Simulation summary

## Nb2MoGa2 [P4/mbm], (101) surface, 6.2 Å film
HSE06 results
work function: 3.86 eV

## double perovskite MgLa₂GeO₆, Y_La center, substituted fraction x = 1/8
HSE06 results
theoretical widest gap near the Fermi level: 6.173 eV
theoretical gap between filled and empty levels: 6.173 eV

## AgAlSTe [I2₁2₁2₁, no. 24], I_Te center, substituted fraction x = 1/8
r²SCAN results
substitution energy: 1.26 eV

## YPt₂GaSi (100) [P4/nmm, no. 129], slab thickness = 6.2 Å
BEEF-vdW results
density of states within about 0.2 eV of the Fermi level: 0.669 states/eV per atom

## Ba₃SrCa₂O₆ [P6̄2m, no. 189]
PBEsol results
volume: 17.1 Å³/atom

## ZrTa₂Al₄ [I4/mmm, no. 139], neutral Al_Zr center, 28-atom supercell, referenced to the pure elements
OFR2 results
remark: doubtful: it includes the strain energy of another functional's geometry
formation energy: 3.02 eV

## Pt₂Ge [I4/mmm, no. 139], neutral V_Ge center, 24 atoms per supercell
r²SCAN results
density of states within about 0.4 eV of the Fermi level: 0.341 states/eV per atom

## TaP [I41md], Mn substituting for Ta, 1 in 18
optB88-vdW results
remark: doubtful: it includes the strain energy of another functional's geometry
substitution energy: 1.89 eV

## MgCuZn2Se4 [I-42m]
LDA results
remark: doubtful: it includes the strain energy of another functional's geometry
formation energy: -0.59 eV/atom

## In2Al3As5 [Cm], neutral In-on-Al antisite (site 3 of 3), 30-atom cell, from the pure elements
r²SCAN+D4 results
remark: doubtful: it includes the strain energy of another functional's geometry
formation energy: 0.46 eV

## La₅GaSe₄ (100) [I4/m, no. 87], slab thickness = 19.2 Å
HISS results
theoretical band gap: 0.00 eV

## FeCoPdNi [P4mm, no. 99], neutral Co_Pd center, 32-atom supercell, referenced to the pure elements
PBEsol results
formation energy: -0.03 eV

## yttrium scandate [Imma, no. 74], Ba_Y center, doped with 12.5% barium
DD-r²SCANH results
theoretical widest gap near the Fermi level: 3.997 eV
theoretical gap between filled and empty levels: 2.362 eV
net spin moment of the cell: 1 μB
largest spin moment on one atom: 0.814 μB
experiment: YScO3 (amorphous): band gap = 6.0 eV (film)

## SrRuCoO₆ [P312, no. 149]
r²SCAN results
lattice constant a: 5.030 Å
lattice constant c: 5.300 Å

## HfPTe [Immm, no. 71]
MACE-MPA-0 (machine-learned potential) results
volume: 22.9 Å³/atom

## silicon carbide (010) [Amm2, no. 38], slab thickness = 6.3 Å
r²SCAN+rVV10 results
surface energy: 2.87 J/m2
experiment: SiC (hexagonal, P63mc): mean surface energy = 3 J/m²

## B1 chromium nitride (001), slab thickness = 18.2 Å
HSE06 results
remark: not the ground state
theoretical band gap: 0.00 eV

## NbAuAl (112̄0) [P6̄m2, no. 187], slab thickness = 6.6 Å
r²SCAN+D3(BJ)+SOC results
remark: doubtful: it includes the strain energy of another functional's geometry
surface energy: 2.20 J/m2

## lithium indium diselenide (112̄0) [R3̄m, no. 166], slab thickness = 11.7 Å
HISS results
ionization energy: 6.29 eV

## CsGaBiH [P3m1]
HISS results
theoretical smallest direct gap: 0.584 eV
hole mass (harmonic mean over directions): 0.077 m_e

## Sr₂MgPt₂Sn₃ (010) [Cm, no. 8], slab thickness = 6.6 Å
r²SCAN results
density of states within about 0.2 eV of the Fermi level: 0.407 states/eV per atom

## MAX-phase Ta₂GaC, Ni_Ga center, substituted fraction x = 1/8
r²SCAN+rVV10 results
remark: doubtful
substitution energy: 0.97 eV

## TiO2-II [Pbcn], (110) surface, 10.5 Å film
vdW-DF3-opt1 results
ionization energy: 7.45 eV
experiment: TiO2 (P42/mnm): ionisation energy = 7.67 eV (single crystal, (110) face, UPS work function plus XPS valence-band edge)

## ZrPdSb [Pnma], (001) surface, 15.8 Å film
PBEsol results
density of states within about 0.2 eV of the Fermi level: 0.572 states/eV per atom

## rock-salt InN [Fm-3m], Mg substituting for In, 25% Mg
PBEsol results
density of states within about 0.4 eV of the Fermi level: 0.515 states/eV per atom

## La2FeAlO6 [I4/m]
r²SCAN+rVV10 results
remark: not the ground state; doubtful: it includes the strain energy of another functional's geometry
formation energy: -3.25 eV/atom

## Ti₂BN (001) [Cmcm, no. 63], slab thickness = 7.5 Å
PBEsol results
work function: 3.51 eV

## In5NAs3Sb [Cm]
PBEsol results
volume: 26.1 Å³/atom

## CoPt₂ (110) [I4₁/amd, no. 141], slab thickness = 8.0 Å
PBEsol results
net magnetic moment: 0.89 μB/atom

## PdAu2Cu2Zn2 [C2/m], (001) surface, 12.5 Å film
HSE06 results
remark: doubtful
work function: 4.42 eV

## CaLa₂ThN₄ (100) [I4/mmm, no. 139], slab thickness = 10.2 Å
PBEsol results
electron affinity: 1.79 eV

## ScHf₃C₂S₂ (112̄0) [P3m1, no. 156], slab thickness = 8.4 Å
r²SCAN+D3(BJ)-ATM+SOC results
density of states within about 0.2 eV of the Fermi level: 0.414 states/eV per atom